Crystal; Symmetry; Case; Functional; Result; experiment
Fe8Sc3Mg; No. 160; neutral Fe vacancy defect (site 3 of 4), 36-atom supercell, referenced to the pure elements; GGA-PBEsol; energy of formation 2.5 eV; -
CuThKS3; No. 63; -; GGA-PBEsol; "a-axis length 4.031 Å; lattice parameter b 13.81 Å; unit-cell parameter c 10.46 Å"; a = 4.076, b = 13.846, c = 10.528 Å (single crystal, single-crystal X-ray diffraction, on the paper's own axes)
(0 1 0) TlCNS surface; No. 57; 10.0 Å slab; r2SCAN meta-GGA; ionisation energy 5.9 eV; -
(1 0 0) AgPt2B surface; No. 11; 11.2 Å slab; HSEsol; workfunction 5.1 eV; -